First-principles data

We ran HISS on a Pd atom occupying a Pt lattice site in tetragonal AgPt2 in I4/mmm (1/18 substitution) and found that its density of states within about 0.4 eV of the Fermi level is 0.657 states/eV per atom.
We ran MS-B86bl on In8Al2AsPSb8 in C222 and found that its formation energy is -0.1 eV per atom.
We ran HSE06 on the (10-11) trigonal Cd2RaSb2 surface in P-3m1 (11.1 Å slab) and found that its electron affinity is 2.9 eV.
When a Cu atom occupying a Zn lattice site in tetragonal ZnCo3Sc4 in P4/mmm (1/4 substitution) is calculated with PBEsol, the density of states within about 0.4 eV of the Fermi level is 0.566 states/eV per atom, the spin polarisation near the Fermi level is 1.46 % and the largest spin moment on one atom is 0.419 μB.
We ran LDA on CsCuCdSeS in C2/m (remark: doubtful: the cell and its end members may not have kept one structure) and found that its energy of mixing from CsCuCdSe2 and CsCuCdS2 in the Cmme structure is 3.929 meV/atom.
We ran HISS on the (010) orthorhombic Zn2PdLaSi surface in Imm2 (8.6 Å slab) and found that its calculated band gap is 0.0 eV.
We ran HSE06 on the (100) surface of Mn2Ni4Zn3 in C2/m (11.2 Å film) and found that its calculated band gap is 0.0 eV.
When the (11-20) rhombohedral ZnHf2C surface in R-3m (8.1 Å slab) is calculated with LDA, the work function is 3.1 eV.
We ran vdW-DF2 on Ti8Al5Ga in Immm (remark: doubtful: it includes the strain energy of another functional's geometry) and found that its energy of mixing from Ti4Al3 and Ti4Ga3 in the P6/mmm structure is -4.450 meV/atom.
When the (100) tetragonal CuMgBa surface in P4/nmm (10.8 Å slab) is calculated with SG4 (remark: doubtful: it includes the strain energy of another functional's geometry), the surface energy is 0.7 J/m².
When neutral Al on the Co site (site 4 of 4) in trigonal Al2Co8NbTi in P3m1 (simulation box of 36 atoms) is calculated with r2SCAN (remark: doubtful), the mean outward shift of the defect site's first shell of neighbours is 0.027 Å and the largest shift of a host atom is 0.086 Å.
We ran AM05 on As substituting for Se in PdSe in P42/mmc (12.5% As) and found that its density of states within about 0.4 eV of the Fermi level is 0.590 states/eV per atom.
We ran r2SCAN on the (10-10) hexagonal Ru5Ta surface in P-62m (12.3 Å slab) and found that its mean distance to the nearest neighbour is 2.610 Å, its distance between the film's outermost nuclei is 10.88 Å and its shortest distance between two atoms is 2.488 Å.
When a Se atom occupying a N lattice site in tetragonal MoTaN in P4/nmm (1/8 substitution) is calculated with PET-MAD-S 1.6 (machine-learned potential), the substitution energy is 5.2 eV.
We ran DD-PBE0 on an In atom occupying a B lattice site in rhombohedral CdB2GeO6 in R-3 (1/8 substitution) and found that its calculated widest gap near the Fermi level is 5.692 eV and its calculated gap between filled and empty levels is 5.692 eV.
When a Nb atom occupying a Ta lattice site in trigonal Ta2Hf2CN3 in P-3m1 (1/8 substitution) is calculated with r2SCAN, the density of states within about 0.4 eV of the Fermi level is 0.298 states/eV per atom.
We ran HSE06 on a (11-20) film of ZrCaP2 (slab thickness of about 9 Å, indexed in the ordered cell, Ca atoms nearest the surface replaced with Cd) and found that its electron affinity is 4.6 eV.
When a neutral vacant B site in tetragonal RuCaB in P4/nmm (simulation box of 24 atoms) is calculated with rSCAN, the density of states within about 0.4 eV of the Fermi level is 0.684 states/eV per atom.
When the (11-20) rhombohedral NaF3 surface in R-3m (5.6 Å slab) is calculated with r2SCAN, the surface energy is 0.3 J/m².
We ran r2SCAN on the (100) tetragonal Cu2RhSc surface in I4/mmm (7.3 Å slab) and found that its density of states within about 0.2 eV of the Fermi level is 0.343 states/eV per atom.
We ran PBEsol on tetragonal Ga4Ti2Sc in I4/mmm and found that its volume is 16 Å³ per atom.
When a neutral Pt vacancy in Fe3CoPtNi3 in Fmmm (32-atom cell) is calculated with PBEsol, the density of states within about 0.4 eV of the Fermi level is 0.956 states/eV per atom, the spin polarisation near the Fermi level is -40.95 %, the net spin moment of the cell is 47.09 μB and the largest spin moment on one atom is 2.803 μB.
When a sheet of monoclinic PtTeSe4 in C2/m (thickness 1 layer) is calculated with HSE06+D3(BJ) (remark: doubtful: it includes the strain energy of another functional's geometry), the formation energy is 0.1 eV per atom.
In the lab, CuSeO3 (monoclinic, P21/c) shows an ordered moment of 0.73 μB (for Cu, 1.5 K, neutron diffraction). We ran PBEsol on orthorhombic perovskite CuSeO3 and found that its largest spin moment on one atom is 0.583 μB.
We ran r2SCAN on the (100) monoclinic Pd2PtCo3 surface in C2/m (16.4 Å slab) and found that its magnetic moment is 1.2 μB per atom.
We ran PET-MAD-S 1.6 (machine-learned potential) on monoclinic Al2Pd8Sb in C2/m and found that its shear modulus (Hill average) is 37.24 GPa, its Young's modulus (Hill average) is 102.5 GPa, its Poisson's ratio (Hill average) is 0.376, its longitudinal speed of sound in a polycrystal is 4.303 km/s, its transverse speed of sound in a polycrystal is 1.916 km/s and its elastic Debye temperature is 259.4 K.
We ran HSEsol on rhombohedral Sn2Co2CuAg3 in R-3m (remark: doubtful) and found that its spin polarisation near the Fermi level is -17.15 % and its largest spin moment on one atom is 1.956 μB.
We ran MACE-MPA-0 (machine-learned potential) on orthorhombic Ni4TiZr2Ge4 in Immm and found that its transverse speed of sound in a polycrystal is 3.265 km/s and its elastic Debye temperature is 440.1 K.
When a P atom occupying a Se lattice site (site 3 of 4) in monoclinic AsSe2 in C2/m (1/24 substitution) is calculated with HSE06+D3(BJ) (remark: doubtful: it includes the strain energy of another functional's geometry), the substitution energy is 0.8 eV.
We ran rVV10 on a neutral vacant Te site in orthorhombic PtGeTe in Pca2_1 (24-atom cell, μ_i = μ_i(pure element)) (remark: doubtful: it includes the strain energy of another functional's geometry) and found that its formation energy is 1.6 eV.
Experiment gives undoped GaLaOS2 (Pbcm) a band gap of 3.0 eV (diffuse reflectance). We ran r2SCAN0 on an As atom occupying an O lattice site in orthorhombic GaLaOS2 in Pbcm (1/8 substitution) (remark: doubtful) and found that its calculated widest gap near the Fermi level is 2.105 eV.
We ran PET-OMAD-S (machine-learned potential) on a neutral Cd-on-Hg antisite (site 3 of 3) in Cd4Hg3Te7 in P1 (28-atom cell, from the pure elements) and found that its formation energy is -0.5 eV.